First-principles data

MgSb (space group Pbca) was studied in HSE, where its calculated min. direct gap equals 1.61 eV. Within r²SCAN, SrNiC2 (space group P41) is found to have a calculated min. direct gap of 1.11 eV. Within r²SCAN, Ga2AlN3 (space group Imm2) is found to have a calculated min. direct gap of 2.96 eV. Measurements on Ga2AlN3 (alloy, P63mc) find a band gap of 4.09 eV (film, photoluminescence peak). KAlSn5 (space group C2) was studied in HSE, where its calculated min. direct gap equals 1.03 eV. Within r²SCAN, Sr3Ga2P4 (space group C2/c) is found to have a calculated min. direct gap of 1.53 eV. MgCd3Ge2Te3Se3 (space group R3m) was studied in r2SCAN+rVV10, where its calculated min. direct gap equals 1.24 eV. Within HSE, CaAl2SiS6 (space group Cmce) is found to have a calculated min. direct gap of 4.29 eV. BaAg2GeS4 (space group I-42m) was studied in HSE, where its calculated min. direct gap equals 2.16 eV.